Calculated properties

Within r2SCAN, Pd4SO3 (space group I-42m) is found to have a longitudinal speed of sound in a polycrystal of 5.106 km/s, a transverse speed of sound in a polycrystal of 2.007 km/s and an elastic Debye temperature of 281.4 K.
AgZnScY (space group F-43m) was studied in PET-OMat-S (machine-learned potential), where its longitudinal speed of sound in a polycrystal equals 4.261 km/s, its transverse speed of sound in a polycrystal equals 2.232 km/s and its elastic Debye temperature equals 266.6 K.
Within PBEsol, W2B3 (space group Imm2) is found to have a longitudinal speed of sound in a polycrystal of 6.921 km/s, a transverse speed of sound in a polycrystal of 4.162 km/s and an elastic Debye temperature of 644.6 K.
Within PBEsol, ordered In0.5Ga0.25Al0.25Sb0.75As0.25 (space group P1) is found to have a longitudinal speed of sound in a polycrystal of 3.991 km/s, a transverse speed of sound in a polycrystal of 2.213 km/s and an elastic Debye temperature of 236.6 K.
Within PBEsol+D3(BJ), BiLi4K2As (space group Pmm2) is found to have a longitudinal speed of sound in a polycrystal of 3.393 km/s, a transverse speed of sound in a polycrystal of 2.019 km/s and an elastic Debye temperature of 232.0 K.
Within HSE06, ordered Mg0.75Hg0.25Se (space group Pm-3m) is found to have a longitudinal speed of sound in a polycrystal of 4.524 km/s, a transverse speed of sound in a polycrystal of 2.541 km/s and an elastic Debye temperature of 303.1 K.
TaGaO4 (space group F-43m) was studied in PET-OMAD-S (machine-learned potential), where its longitudinal speed of sound in a polycrystal equals 5.792 km/s, its transverse speed of sound in a polycrystal equals 2.215 km/s and its elastic Debye temperature equals 255.5 K.
Mn6V3NbTa2 (space group Cmmm) was studied in PBEsol (remark: doubtful: it relaxed to a cell whose proportions differ from the given one's by over 8%), where its longitudinal speed of sound in a polycrystal equals 6.245 km/s, its transverse speed of sound in a polycrystal equals 3.261 km/s and its elastic Debye temperature equals 465.7 K.
La2Rh6BC (space group Fm-3m) was studied in MACE-MPA-0 (machine-learned potential), where its longitudinal speed of sound in a polycrystal equals 4.890 km/s, its transverse speed of sound in a polycrystal equals 2.355 km/s and its elastic Debye temperature equals 316.3 K.
Mo3WC4 (space group Cm) was studied in r2SCAN, where its longitudinal speed of sound in a polycrystal equals 5.579 km/s, its transverse speed of sound in a polycrystal equals 2.940 km/s and its elastic Debye temperature equals 436.6 K.
Mn2PtFe3 (space group Cmmm) was studied in PBEsol (remark: doubtful), where its longitudinal speed of sound in a polycrystal equals 5.683 km/s, its transverse speed of sound in a polycrystal equals 3.532 km/s and its elastic Debye temperature equals 514.6 K.
Within HISS, ordered Al0.5Ga0.5P0.5As0.25Sb0.25 (space group Pmm2) is found to have a longitudinal speed of sound in a polycrystal of 5.977 km/s, a transverse speed of sound in a polycrystal of 3.481 km/s and an elastic Debye temperature of 406.1 K.
ordered Cs0.25Rb0.5K0.25I (space group Cmmm) was studied in HSE06, where its longitudinal speed of sound in a polycrystal equals 2.206 km/s, its transverse speed of sound in a polycrystal equals 1.215 km/s and its elastic Debye temperature equals 108.0 K.
Within PET-MAD-S 1.6 (machine-learned potential), ZnCaRb2F6 (space group Fm-3m) is found to have a longitudinal speed of sound in a polycrystal of 5.093 km/s, a transverse speed of sound in a polycrystal of 2.763 km/s and an elastic Debye temperature of 367.6 K.
Within PET-OMAD-S (machine-learned potential), Mg6Tl2N (space group Fm-3m) is found to have a longitudinal speed of sound in a polycrystal of 3.847 km/s, a transverse speed of sound in a polycrystal of 2.059 km/s and an elastic Debye temperature of 255.7 K.
MoNbSi4 (space group C2/m) was studied in PBEsol, where its longitudinal speed of sound in a polycrystal equals 8.229 km/s, its transverse speed of sound in a polycrystal equals 5.088 km/s and its elastic Debye temperature equals 695.5 K.
Within PBEsol, W4TaHfC4 (space group P2/m) is found to have a longitudinal speed of sound in a polycrystal of 5.837 km/s, a transverse speed of sound in a polycrystal of 3.184 km/s and an elastic Debye temperature of 462.7 K.
ZrPtCuAl (space group F-43m) was studied in MACE-MPA-0 (machine-learned potential), where its longitudinal speed of sound in a polycrystal equals 4.518 km/s, its transverse speed of sound in a polycrystal equals 1.805 km/s and its elastic Debye temperature equals 240.8 K.
Within PBEsol, ordered GaAlSTe0.5Se1.5 (space group P1) is found to have a longitudinal speed of sound in a polycrystal of 3.717 km/s, a transverse speed of sound in a polycrystal of 2.200 km/s and an elastic Debye temperature of 249.1 K.
Within PET-OMat-S (machine-learned potential), PbRuTaLi (space group F-43m) is found to have a longitudinal speed of sound in a polycrystal of 4.240 km/s, a transverse speed of sound in a polycrystal of 2.156 km/s and an elastic Debye temperature of 282.2 K.
InCu4Y (space group F-43m) was studied in PBEsol, where its longitudinal speed of sound in a polycrystal equals 4.813 km/s, its transverse speed of sound in a polycrystal equals 2.612 km/s and its elastic Debye temperature equals 350.9 K. When InCu4Y (F-43m) is measured, the Debye temperature is 330 K (calorimetric, relaxation calorimetry).
ordered Cs0.5Rb0.5NaZr0.5Ti0.5O3 (space group Amm2) was studied in HSE06, where its longitudinal speed of sound in a polycrystal equals 4.498 km/s, its transverse speed of sound in a polycrystal equals 2.341 km/s and its elastic Debye temperature equals 306.4 K.
Within SevenNet-l3i5 (machine-learned potential), InLuLiCa (space group F-43m) is found to have a longitudinal speed of sound in a polycrystal of 3.328 km/s, a transverse speed of sound in a polycrystal of 1.658 km/s and an elastic Debye temperature of 186.0 K.
Within PBEsol, Au3Ca2Si (space group Pmm2) is found to have a longitudinal speed of sound in a polycrystal of 3.451 km/s, a transverse speed of sound in a polycrystal of 1.796 km/s and an elastic Debye temperature of 216.5 K.
Within PBEsol, Li2KSbSe2S2 (space group Fmm2) is found to have a longitudinal speed of sound in a polycrystal of 3.504 km/s, a transverse speed of sound in a polycrystal of 1.935 km/s and an elastic Debye temperature of 219.9 K.
ZnIrNbMg (space group F-43m) was studied in PBEsol, where its longitudinal speed of sound in a polycrystal equals 4.965 km/s, its transverse speed of sound in a polycrystal equals 2.438 km/s and its elastic Debye temperature equals 327.6 K.
Ba3SrLi3AgAs4 (space group Cm) was studied in r2SCAN, where its longitudinal speed of sound in a polycrystal equals 4.149 km/s, its transverse speed of sound in a polycrystal equals 2.523 km/s and its elastic Debye temperature equals 277.9 K.
Within PBEsol, Ti4GaSn (space group C2/m) is found to have a longitudinal speed of sound in a polycrystal of 5.812 km/s, a transverse speed of sound in a polycrystal of 3.188 km/s and an elastic Debye temperature of 413.3 K.
Within PBEsol, TiCs2IBr4Cl (space group I4mm) is found to have a longitudinal speed of sound in a polycrystal of 2.087 km/s, a transverse speed of sound in a polycrystal of 1.173 km/s and an elastic Debye temperature of 119.5 K.
TlK3Br4 (space group Pm-3m) was studied in r2SCAN, where its longitudinal speed of sound in a polycrystal equals 2.757 km/s, its transverse speed of sound in a polycrystal equals 1.487 km/s and its elastic Debye temperature equals 149.1 K.
Within PBEsol, ZnCd2MgS3O (space group Pm) is found to have a longitudinal speed of sound in a polycrystal of 4.735 km/s, a transverse speed of sound in a polycrystal of 2.175 km/s and an elastic Debye temperature of 268.3 K.
GaYSi2O7 (space group C2) was studied in PBEsol, where its longitudinal speed of sound in a polycrystal equals 7.346 km/s, its transverse speed of sound in a polycrystal equals 3.803 km/s and its elastic Debye temperature equals 563.6 K.